{"compound": "Rb3Li2I5", "space_group": "Immm", "method": "PET-OMAD-S (machine-learned potential)", "volume per atom [Å3/atom]": 36.8}
{"compound": "Al6RuSi2", "space_group": "#189", "method": "r2SCAN", "volume per atom [Å3/atom]": 15.8}
{"compound": "Ru2LaSi2N", "space_group": "#139", "method": "SevenNet-l3i5 (machine-learned potential)", "volume per atom [Å3/atom]": 16.6}
{"compound": "WTiO4", "space_group": "#30", "method": "PBEsol", "volume per atom [Å3/atom]": 10.7}
{"compound": "Ni2InSn2", "space_group": "Pmmn", "method": "r2SCAN", "volume per atom [Å3/atom]": 18.0}
{"compound": "Cd3Zn3Mg4Se8Te2", "space_group": "#8", "method": "PBEsol", "volume per atom [Å3/atom]": 26.8}
{"compound": "Sn4AgNi2", "space_group": "#12", "method": "HSE06", "volume per atom [Å3/atom]": 19.7}
{"compound": "SrAu2SnSeS3", "space_group": "P1", "method": "PBEsol", "volume per atom [Å3/atom]": 25.3}
{"compound": "LaRh2", "space_group": "P63/mmc", "method": "MACE-MPA-0 (machine-learned potential)", "volume per atom [Å3/atom]": 19.2, "experiment": "LaRh2 (Fd-3m): volume 18.63 Å³/atom (diffraction)"}
{"compound": "VAuAg2Te4", "space_group": "#111", "method": "PBEsol", "volume per atom [Å3/atom]": 30.2}
{"compound": "Al7Ni4CoPt2", "space_group": "#6", "method": "BEEF-vdW", "volume per atom [Å3/atom]": 12.9}
{"compound": "PdPt4Fe5", "space_group": "#10", "method": "r2SCAN", "volume per atom [Å3/atom]": 13.9}
{"compound": "Ba6SbAsCl2Br4", "space_group": "#139", "method": "TM", "volume per atom [Å3/atom]": 40.9}
{"compound": "MnCr5", "space_group": "#12", "method": "MEAM (force field)", "volume per atom [Å3/atom]": 12.1}
{"compound": "CaSc4Zn5", "space_group": "P4/mmm", "method": "r2SCAN", "volume per atom [Å3/atom]": 19.4}
{"compound": "tetragonal WCaO4", "method": "PBEsol", "volume per atom [Å3/atom]": 12.8, "experiment": "volume 13.02 Å³/atom (298 K, diffraction)"}